Computed values

Within PBEsol, SnO2 (P3221) is found to have a min. optical phonon freq. at Γ (imag. as negative) of 96.25 cm-1, a direction-averaged optical dielectric constant of 3.966 and an orientationally averaged refractive index in the long-wavelength limit of 1.992. When SnO2 (P42/mnm) is measured, the electronic permittivity is 4.05 (average over crystal directions). When SnO2 (cassiterite, P42/mnm) is measured, the refractive index is 2.045 (single crystal, at 589 nm, mean of principal indices).
intermetallic Ca₆MgTl (R-3m) (under biaxial strain of -1.5% in the (0001) plane) was studied in r²SCAN, where its lattice parameter a equals 5.715 angstrom, its c-axis length equals 28.53 angstrom, its ρ_calc equals 2.897 g/cm^3, its average nearest-neighbor distance ⟨dNN⟩ equals 3.470 angstrom, its d_min(Tl–first shell) equals 3.479 angstrom and its longest Tl–neighbour distance in the first coordination sphere equals 3.499 angstrom.
coloradoite (HgTe) (+0.8% [001] uniaxial strain) was studied in PBEsol, where its theoretical band-gap energy equals 0.00 eV. In the lab, unstrained HgTe (F-43m) shows a band gap of 0.0 eV (300 K).
Within PBEsol, HfN (P63/mmc) is found to have a lattice parameter a of 3.131 angstrom, a c-axis length of 5.399 angstrom, a ρ_calc of 13.95 g/cm^3, an average nearest-neighbor distance ⟨dNN⟩ of 2.256 angstrom, a d_min(Hf–first shell) of 2.256 angstrom and a longest Hf–neighbour distance in the first coordination sphere of 2.256 angstrom. Measurements on HfN (Fm-3m) find a density of 14 g/cm³.
Within PBE, intermetallic LuCoGa₅ (P4/mmm) (-1% [001] uniaxial strain) is found to have a lattice parameter a of 4.208 angstrom, a c-axis length of 6.684 angstrom, a ρ_calc of 8.171 g/cm^3, an average nearest-neighbor distance ⟨dNN⟩ of 2.602 angstrom, a d_min(Co–first shell) of 2.466 angstrom and a longest Co–neighbour distance in the first coordination sphere of 2.466 angstrom. Experimentally, unstrained LuCoGa5 (HoCoGa5-type tetragonal, P4/mmm) has a = 4.184, c = 6.718 Å (single crystal).
indium aluminum phosphide (InAl₂P₃) (P3m1) (keeping the InAl₂As₃ lattice) was studied in PET-OMAD-S (machine-learned potential), where its B0 equals 47 GPa.
strontium calcium copper oxide (SrCaCu₂O₄) (P4/mmm) (under biaxial strain of -0.5% in the (001) plane) was studied in MACE-MPA-0 (machine-learned potential), where its V/N equals 12.7 Å³ per atom.
Within PBE, intermetallic Mg₇Ta (Fm-3m) (+1% [001] uniaxial strain) is found to have a V/N of 21.1 Å³ per atom.
intermetallic Ti₄CoAl₇ (Imm2) was studied in PBE, where its E_form equals -0.41 eV atom⁻¹.
zinc tin oxide (ZnSnO₂) (P4mm) was studied in LDA, where its direction-averaged hole mass mh (harmonic mean) equals 1.658 m_e.
intermetallic PdNi₇ (P2/m) (under biaxial strain of +1.5% in the (001) plane) was studied in PBEsol, where its V/N equals 11.2 Å³ per atom.
SnGe2S3 (Cm) was studied in PBEsol, where its E_form equals -0.34 eV atom⁻¹.
Within PET-OMat-S (machine-learned potential), Sn3As4 (P-43m) is found to have a V/N of 29.1 Å³ per atom.
Within PBEsol, scandium aluminum oxide (ScAlO₃) (R3c) is found to have a V/N of 9.8 Å³ per atom. In experiments on ScAlO3 (Pnma), the volume is 9.30 Å³/atom (293 K, diffraction).
Within PBE, Al₇PAs₆ (R3m) is found to have a me* of 0.33 m_e.
Within PET-OMat-S (machine-learned potential), Mg₂GeSiN₄ (Pc) is found to have a V/N of 11.5 Å³ per atom.
TiW4 (C2/m) was studied in EAM (force field), where its B0 equals 240 GPa.
Within PBE+D3(BJ), hafnium zirconium sulfide (HfZrS₄) (C2/m) is found to have a V/N of 21.7 Å³ per atom.
TaGe (P63/mmc) was studied in PBE (remark: without LO-TO splitting), where its maximum zone-center phonon frequency (no LO-TO splitting) equals 290 cm-1.
zirconium sulfide (ZrS₂) (P2₁/c) was studied in HSE06@PBE, where its theoretical minimum direct energy gap equals 1.991 eV.
Within r²SCAN, magnesium zinc oxide (MgZnO₂) (P3m1) is found to have an E_form of -2.25 eV atom⁻¹.
Within PBEsol, magnesium cadmium zinc oxide (Mg₂CdZnO₄) (P3m1) (under biaxial strain of -1% in the (11-20) plane) is found to have a lattice parameter a of 3.308 angstrom, a c-axis length of 10.64 angstrom, a ρ_calc of 4.730 g/cm^3, an average nearest-neighbor distance ⟨dNN⟩ of 1.985 angstrom, a d_min(O–first shell) of 1.951 angstrom and a longest O–neighbour distance in the first coordination sphere of 2.198 angstrom.
barium zirconium lead oxide (Ba₂ZrPbO₆) (Fm-3m) was studied in revTPSS, where its me* equals 0.37 m_e.
Within PBEsol, gallium aluminum nitride (GaAlN₂) (P4/mmm) is found to have a ρ_calc of 5.834 g/cm^3, an average nearest-neighbor distance ⟨dNN⟩ of 2.070 angstrom, a lattice parameter a of 2.927 angstrom, a c-axis length of 4.143 angstrom and a mean Ga-site bond distance (CN = 6) of 2.070 angstrom.